Simulation summary

Compound  Space group  Theory  Remark  Result  measured
perovskite NdRhO₃  Pnma  DFT-HSE06  4f moments left out  net magnetization 0.00 μB per atom  -
Hg₂GeSiAs₄  I4̄  r2SCAN+rVV10  -  mean atomic volume 24.4 A^3/atom  -
Sr-Tl compound SrTl₂  P6₃/mmc  optB86b-vdW  -  mean atomic volume 31.3 A^3/atom  volume 30.53 Å³/atom (diffraction)
thorium mercury carbide (Th₃HgC)  Pm3̄m  DFT-r2SCAN  -  bulk modulus 91 GPa  -